Q: What does GGA-PBEsol give for a gallium substitutional on silicon (Ga_Si) in Al2Fe5Si [Fmmm] (substituted fraction x = 1/4)?
A: The mean density of states in a window of roughly ±0.4 eV centred on EF is 0.779 states/eV per atom, the total spin magnetic moment of the cell is 0.002 Bohr magnetons and the maximum local spin moment is 2.091 Bohr magnetons.

Q: What does GGA-PBEsol give for Cu3Sc2 [I4/mmm]?
A: The volume is 15.4 Å^3/atom.

Q: What does optB86b-vdW give for a neutral missing scandium atom (V_Sc) (site 1 of 3) in ordered YSc1.5In0.5N3 [Pm] (24 atoms per supercell, pure elements as reference) (remark: doubtful: it includes the strain energy of another functional's geometry)?
A: The formation energy E_f is 9.01 eV.

Task: estimate the r2SCAN meta-GGA result for Ga4InN2As3 [R3m].
Answer: formation energy per atom -0.08 eV atom⁻¹

Q: What does r2SCAN meta-GGA give for Pt substituting for Ni in Ni3In [P63/mmc] (1 in 18)?
A: The mean density of states in a window of roughly ±0.4 eV centred on EF is 0.820 states/eV per atom, the spin polarisation near the Fermi level is -42.95 % and the maximum local spin moment is 0.378 Bohr magnetons.

Task: estimate the SevenNet-0+D3(BJ) (machine-learned potential) result for a (110) slab of CuGd3O6 [P-1] (slab thickness = 5.9 Å) (remark: doubtful: the cells may differ in a second way, such as a distortion that only some of them made, so their differences needn't come from the stated change).
Answer: surface energy σ 1.04 J m-2

Q: What does r2SCAN meta-GGA give for a platinum substitutional on iridium (Pt_Ir) in ZnIrMg6 [I4/mmm] (dopant: Pt, 20%)?
A: The mean density of states in a window of roughly ±0.4 eV centred on EF is 0.293 states/eV per atom.

Q: What does HSEsol give for a cobalt substitutional on nickel (Co_Ni) (next to 4 Mo and 8 Pt) in Ni3Pt4Mo [C2/m] (substituted fraction x = 1/12)?
A: The maximum local spin moment is 2.341 Bohr magnetons.

Q: What does rVV10 give for a sheet of YFBr2 [Immm] (1 layer)?
A: The ionization potential is 7.44 eV.

Task: estimate the HSE03 result for FeCuSr2O3S [P4/nmm].
Answer: maximum local spin moment 4.020 Bohr magnetons
When it is measured, the ordered moment is 3.42 μB (for Fe, 1.5 K, neutron powder diffraction).

Q: What does GGA-PBEsol give for a (110) slab of Zn2PdNb [P4/mmm] (slab thickness = 6.1 Å)?
A: The surface energy σ is 1.90 J m-2.

Task: estimate the OFR2 result for neutral antisite silver on the aluminum sublattice (Ag_Al) (site 4 of 4) in Al4CuAg [P3m1] (24-site supercell).
Answer: mean density of states in a window of roughly ±0.4 eV centred on EF 0.324 states/eV per atom

Q: What does r2SCAN meta-GGA give for a neutral missing magnesium atom (V_Mg) in Be2MgN2 [P-3m1] (45 atoms per supercell, pure elements as reference)?
A: The formation energy E_f is 5.43 eV.

Task: estimate the HSE06 hybrid DFT result for a neutral missing germanium atom (V_Ge) (site 2 of 2) in La8Ge5As [I-4] (28 atoms per supercell, pure elements as reference) (remark: doubtful: it includes the strain energy of another functional's geometry).
Answer: formation energy E_f 3.00 eV

Task: estimate the DFT-LDA result for VTi3C2Sb2 [P3m1] (remark: doubtful: it includes the strain energy of another functional's geometry).
Answer: formation energy per atom -0.68 eV atom⁻¹

Task: estimate the r2SCAN+SOC result for Rh substituting for Al in Ti2AlN [P63/mmc] (25% Rh).
Answer: mean density of states in a window of roughly ±0.4 eV centred on EF 0.494 states/eV per atom